Task: estimate the r2SCAN meta-GGA result for Cr2 Fe4 Ge1 (space group R-3m).
Answer: density 7.76 g cm⁻³, decomposition energy ΔE_d (compound minus competing phases) 155 meV/atom, cohesion energy 4.11 eV/atom and D(E_F) 0.79 per eV per atom

Task: estimate the HSE06 hybrid DFT result for Be1 Cs2 Mn2 Te4 (space group P42/mcm).
Answer: calculated direct band gap 3.01 eV

Q: What does HSE06 hybrid DFT give for KLiPO3F (space group P63)?
A: The enthalpy of formation is -2.5 eV/atom.

Q: What does r2SCAN meta-GGA give for Fe2 Na1 O6 Ti1 (space group C2)?
A: The largest site-resolved magnetic moment is 3.85 μ_B and the magnetization is 0.83 T.

Q: What does r²SCAN+U give for O3 Rb2 V1 (space group P21/m)?
A: The calculated direct band gap is 0.94 eV.

Task: estimate the DFT (PBE) result for CeRh (space group Pm-3m).
Answer: enthalpy of formation -0.6 eV/atom

Q: What does r2SCAN meta-GGA give for Cu2 Mg1 O4 Ti1 (space group C2/m)?
A: The enthalpy of formation is -2.2 eV/atom.

Task: estimate the r²SCAN+rVV10 result for cubic CdSe (space group F-43m).
Answer: cell volume per atom 28 Å³ per atom
In the lab, CdSe (P63mc) shows a volume of 28.05 Å³/atom (diffraction).

Task: estimate the r²SCAN+U result for F6 K1 V1 W1 (space group Cm).
Answer: cell volume per atom 16 Å³ per atom

Task: estimate the DFT (PBE) result for O3 Ru1 Sr1 (space group Pnma).
Answer: largest site-resolved magnetic moment 1.09 μ_B, magnetization 0.37 T, magnitude of the spin polarization at the Fermi level 78 % and energy gain of the FM state over the most stable alternative spin configuration 16 meV per magnetic atom
As measured, O3 Ru1 Sr1 (Pnma) has an ordered moment of 1.4 μB (for Ru, neutron powder diffraction) and a saturation magnetisation of 0.201 T (orthorhombic perovskite, low-temperature value).

Task: estimate the r²SCAN+rVV10 result for Cu2 O3 Sr1 (space group I41/amd).
Answer: density 5.31 g cm⁻³, decomposition energy ΔE_d (compound minus competing phases) 36 meV/atom and cohesion energy 4.68 eV/atom

Task: estimate the r2SCAN meta-GGA result for GdCu2O4 (space group C2/c) (metal: Li, role: cathode).
Answer: average potential for lithium uptake down to 1.5 V 2.22 V, specific capacity for lithium down to 1.5 V 385 mAh/g and relative volume change upon reaction with lithium down to 1.5 V 57 %